First-principles data

formula, symmetry, case, theory, result, lab value
Li2CaNiS3, R3m, -, r2SCAN, energy of formation -1.39 eV/atom, -
AgAu5Se3, P-3m1, -, r²SCAN+rVV10, density 10.31 g/cm³; energy above competing phases 134 meV/atom; cohesive energy 3.32 eV/atom, -
RbLiCl2, Cmcm, -, r²SCAN0, calculated least direct gap 7.65 eV; density 2.55 g/cm³; energy above competing phases -4 meV/atom, -
Zn3Mo2N4, R-3m, -, r2SCAN, density 7.24 g/cm³; energy above competing phases 80 meV/atom; cohesive energy 4.18 eV/atom; states at Fermi level 0.08 per eV per atom, -
TiGeF8, R-3, -, r2SCAN, density 3.56 g/cm³; energy above competing phases 28 meV/atom; cohesive energy 4.57 eV/atom, -
TiRe (2 1 1), Pm-3m, -, r2SCAN, work function 4.11 eV, -
MnBe2Sb, P4/nmm, -, r²SCAN+rVV10, energy of formation -0.03 eV/atom, -
La2Cr2B3, Cmm2, -, r2SCAN, volume 18.6 Å³/atom, -
CuTe, C2/m, no spin, r²SCAN+rVV10, volume 22.9 Å³/atom, CuTe (Pmmn): volume = 21.37 Å³/atom (diffraction)
NiPtS2, Pmna, -, HSE06, energy of formation -0.63 eV/atom, -
LaTiN2 (1 0 2), P4/nmm, -, PBEsol, surface energy 1.33 J/m2, -
Mn9Fe, P4/mmm, -, r2SCAN, density 6.42 g/cm³; energy above competing phases 23 meV/atom; cohesive energy 3.35 eV/atom; states at Fermi level 0.80 per eV per atom, -